Simulation summary

InGaN₂ in Pmn2₁, #31 by PBEsol => atomic volume 13.3 Å³ per atom
HfSnO4 in R-3m, at 7.5 GPa by PBEsol => ΔV/V -2.929 %
HgCd2Te3 in P3m1 by PBEsol => bulk modulus B0 40 GPa
WMoS₄ in P-6m2, #187, +5.4% [1-100]/[0001] shear strain by PBE+D3(BJ) (remark: doubtful) => average electron effective mass 0.55 m_0
K3RbSeTe4 in R3m by PBE => density ρ 3.343 g/cm³, nearest-neighbor distance averaged over all atoms 3.088 angstrom, a-axis lattice constant 10.41 angstrom, c-axis length 12.56 angstrom, average first-shell bond length around the Te site 2.785 angstrom
RuSn₂ in I4/mcm, #140, external pressure of 10 GPa by PBEsol => density of states N(E) averaged over approximately EF ± 0.2 eV 0.600 states/eV per atom
TiTaNb5N7 in Cm by PBE => enthalpy of formation -1.29 eV per atom
SnGe₇ in P3m1, #156 by PBE => a-axis lattice constant 4.147 angstrom, c-axis length 13.65 angstrom, density ρ 5.120 g/cm³, nearest-neighbor distance averaged over all atoms 2.522 angstrom
Li2H2OTe in Pm by PBE+D3(BJ) => average first-shell bond length around the Te site 1.699 angstrom
GaYN₂ in Pmc2₁, #26 by PBE => average electron effective mass 0.24 m_0
NiMn₂SnO₆ in R3, #146, +3% isotropic strain within the (0001) plane by WC => magnetization M 0.60 Bohr magnetons per atom
orthorhombic CaCl₂ in Pnnm, #58, +1% isotropic strain within the (100) plane by PBEsol => a-axis lattice constant 6.103 angstrom, b lattice parameter 6.466 angstrom, c-axis length 4.167 angstrom, density ρ 2.242 g/cm³, nearest-neighbor distance averaged over all atoms 2.724 angstrom, shortest Cl–X distance (X in the first shell) 2.724 angstrom; vs observed: CaCl2 (Pnnm): a = 6.261, b = 6.429, c = 4.167 Å (298 K, X-ray powder diffraction, on the paper's own axes); unstrained CaCl2 (C35, Pnnm): density 2.152 g/cm³
Pb₂ZrTiO₆ in Pmm2, #25, starting from the Pm structure by RPBE (remark: doubtful: it includes the strain energy of another functional's geometry) => enthalpy of formation -2.20 eV per atom
wurtzite GaN, +0.75% isotropic strain within the (0001) plane by PBE+D3(BJ) => hole effective mass (harmonic mean over directions) 0.376 m_0, total energy per atom referenced to zero strain 1.671 meV per atom, mean in-plane normal stress in the tension-positive convention 2.939 GPa; vs observed: unstrained GaN (hexagonal, P63mc): hole mass 0.6 m_e (298 K)
SnGe₃Se₄ in Cm, #8 by PBEsol => atomic volume 23.0 Å³ per atom
MoReS₄, 2D sheet, biaxial in-plane strain ε = +1.5% by r2SCAN => vacuum work function 4.58 eV